Q: What does PBEsol give for the hafnium platinum cobalt silicide HfPt$_2$CoSi$_4$ (space group Pm) (using the TiPt$_2$CoSi$_4$ cell parameters)?
A: The density of states within about 0.2 eV of the Fermi energy is 0.356 states/eV per atom.

Task: estimate the PBE result for B2 AlRu (+2.4% isotropic strain within the (001) plane).
Answer: volume 14.0 A^3/atom
Measurements on unstrained AlRu (Pm-3m) find a volume of 13.39 Å³/atom (diffraction).

Q: What does PBEsol give for Ti (space group P6/mmm) (+1.6% isotropic strain within the (11$\bar{2}$0) plane)?
A: The density of states within about 0.2 eV of the Fermi energy is 0.995 states/eV per atom, the E$_{strain}$ is 5.939 meV/atom and the average in-plane stress (tensile positive) is 3.632 GPa.

Task: estimate the PET-OMAD-S (machine-learned potential) result for Cd2HgS3 (space group P3m1) (+1% biaxial strain in the (0001) plane).
Answer: E$_{strain}$ 1.427 meV/atom and average in-plane stress (tensile positive) 0.931 GPa

Q: What does PBE give for In3AlO6 (space group R3)?
A: The volume is 12.0 A^3/atom.

Task: estimate the MACE-MPA-0 (machine-learned potential) result for the lithium tantalum niobium oxide Li$_2$TaNbO$_6$ (space group R$\bar{3}$) (remark: without LO-TO splitting).
Answer: highest Γ-point phonon frequency 883 1/cm

Task: estimate the LDA (VWN) result for the yttrium aluminum oxide YAlO$_3$ (space group I4/mcm).
Answer: electron effective mass 0.63 mₑ

Q: What does PBE+D3 give for AlCl₃ (space group C2/m) (+2.4% biaxial strain parallel to (001))?
A: The orientationally averaged effective hole mass (harmonic average) is 1.693 mₑ, the E$_{strain}$ is 7.619 meV/atom and the average in-plane stress (tensile positive) is 2.151 GPa.